r2SCAN meta-GGA run on orthorhombic Ga5N3O3 [Pmm2] finished: heat of formation = -1.2 eV atom⁻¹
DFT (PBEsol) run on monoclinic Ba2PbSrTe4 [P2/m] finished: directional harmonic mean hole mass ⟨1/mh*⟩⁻¹ = 0.533 m_0, polycrystalline shear modulus in the Voigt-Reuss-Hill approximation = 19.30 GPa, polycrystalline Young's modulus (Hill) = 49.05 GPa, ν_VRH = 0.271, polycrystalline longitudinal elastic wave velocity vl = 3.239 km s⁻¹
DFT-LDA run on PbHgTe2 [P4/mmm] finished: average DOS within approximately ±0.2 eV of the Fermi level = 0.591 states/eV per atom
mBEEF run on orthorhombic Ge4HfV6Zr [Amm2] (remark: doubtful: the average over energy may be far from the value at the Fermi level itself, and can even change the other way) finished: average DOS within approximately ±0.4 eV of the Fermi level = 0.483 states/eV per atom
DFT (PBEsol) run on LuGa2 [P6/mmm] finished: θD^el = 293.5 K
DFT (PBEsol) run on orthorhombic InO3Sb [Pnma] finished: lowest zone-centre optic mode frequency (negative when imaginary) = 80.60 cm^-1
GW (G₀W₀@HSE06) run on rhombohedral AlLaO6P2 [R-3m] finished: theoretical band gap Eg = 5.1 eV
v2-sregTM run on tetragonal CuFe2Ru9 [P4/mmm], (001) in-plane biaxial strain of +1.5%, no out-of-plane cell relaxation finished: average DOS within approximately ±0.4 eV of the Fermi level = 1.133 states/eV per atom, spin polarisation in the vicinity of the Fermi level = -0.60 %, highest spin magnetic moment among all atomic sites = 1.905 Bohr magnetons
PET-OMat-S (machine-learned potential) run on orthorhombic Fe2HfSn3 [Cmmm] finished: lowest zone-centre optic mode frequency (negative when imaginary) = 35.64 cm^-1
HSE06 hybrid DFT run on monoclinic In2Se3Zr [P2_1/m], under biaxial strain of +1.2% in the (010) plane finished: theoretical band gap Eg = 0.4 eV
r2SCAN meta-GGA run on orthorhombic CuPPtS2 [Cmc2_1] finished: polycrystalline shear modulus in the Voigt-Reuss-Hill approximation = 55.29 GPa, polycrystalline Young's modulus (Hill) = 145.2 GPa, ν_VRH = 0.313, polycrystalline longitudinal elastic wave velocity vl = 5.356 km s⁻¹, transverse acoustic velocity vT in polycrystalline form = 2.793 km s⁻¹, θD^el = 364.9 K
HSE06 hybrid DFT run on orthorhombic Si4Sn [Imm2], cell parameters taken from GeSi4 finished: theoretical band gap Eg = 0.6 eV
r2SCAN+D3(BJ) run on orthorhombic RuSiTi [Pnma], uniaxial strain ε = +1% along [010] finished: volume per atom = 14 A^3/atom [lab value: unstrained RuSiTi (Ima2): volume = 14.16 Å³/atom (diffraction)]
PET-MAD-S 1.6 (machine-learned potential) run on monoclinic AsNbSbTa [Cm] finished: heat of formation = -0.4 eV atom⁻¹
PET-OMat-S (machine-learned potential) run on hexagonal Ge3V5 [P6_3/mcm], uniaxial strain ε = -2% along [1-100] finished: volume per atom = 14 A^3/atom [lab value: unstrained Ge3V5 (P63/mcm): volume = 14.23 Å³/atom (diffraction)]
PET-OMat-S (machine-learned potential) run on hexagonal Na2SSe [P6_3mc], under biaxial strain of -0.8% in the (10-10) plane finished: strain-induced change in total energy = 0.488 meV per atom, average in-plane normal stress (+ tensile, − compressive) = -0.384 GPa
MGGAC run on orthorhombic BiBr2Ca8PTe4 [C222] finished: theoretical lowest direct band-gap energy E_dir = 1.352 eV
PBEsol0 run on monoclinic Cl4P3SbZn4 [Cm] finished: theoretical lowest direct band-gap energy E_dir = 2.035 eV
DFT (PBEsol) run on orthorhombic AgFe2SbTe4 [Aem2], under biaxial strain of -1.2% in the (001) plane finished: volume per atom = 29 A^3/atom
SOGGA run on monoclinic GeInS3 [C2/m], P = 1 GPa finished: theoretical lowest direct band-gap energy E_dir = 0.894 eV
MACE-MPA-0 (machine-learned potential) run on orthorhombic GePt2SiTa2 [Pmc2_1] (remark: without LO-TO splitting) finished: maximum zone-center phonon frequency (no LO-TO splitting) = 397 cm^-1
DFT (PBEsol) run on tetragonal Cl2Fe2O4Pb3 [I4/mmm] finished: heat of formation = -1.0 eV atom⁻¹
HSE06 hybrid DFT run on orthorhombic Mg2S5Zn3 [Imm2], uniaxial strain ε = -0.5% along [010] finished: a = 3.893 Å, unit cell dimension b = 19.46 Å, lattice parameter c = 5.529 Å, calculated density = 3.212 g/cm^3, average nearest-neighbor distance = 2.365 Å, min. S–1NN distance = 2.350 Å
DFT-LDA run on monoclinic BiHgPSr2 [P2_1/m] finished: volume per atom = 30 A^3/atom
HSE06 hybrid DFT run on tetragonal Ir3Mn [I4/mmm], up-up-down magnetic order finished: theoretical band gap Eg = 0.0 eV
DFT-LDA run on CaCrCoC2 [I-4m2], spins parallel (remark: doubtful: the run may have ended in a false, metastable or unconverged electronic or spin state) finished: magnetic moment = 0.0 μ_B/atom
HSE06 hybrid DFT run on IrRhGe4 [P4/mmm] finished: average DOS within approximately ±0.2 eV of the Fermi level = 0.289 states/eV per atom
DFT (PBEsol) run on rhombohedral La2NiO6V [R-3] (remark: not the ground state) finished: magnetic moment = 0.2 μ_B/atom
DFT (PBEsol) run on tetragonal Ta5V3 [P4/mmm], under biaxial strain of +1% in the (001) plane finished: average DOS within approximately ±0.2 eV of the Fermi level = 1.580 states/eV per atom, average in-plane normal stress (+ tensile, − compressive) = 2.771 GPa
PET-OMat-S+D3(BJ) (machine-learned potential) run on triclinic C14H14N4O6 [P-1], uniaxial strain ε = +2.4% along [010] finished: volume per atom = 9 A^3/atom [lab value: unstrained C14H14N4O6 (P-1): volume = 9.58 Å³/atom (150 K, diffraction)]
WC run on tetragonal Ba3N2OZn [P4/mmm] (remark: doubtful: it includes the strain energy of another functional's geometry) finished: heat of formation = -1.1 eV atom⁻¹
HSE06 hybrid DFT run on CoRhAs2 [Pmc21] finished: volume per atom = 14 A^3/atom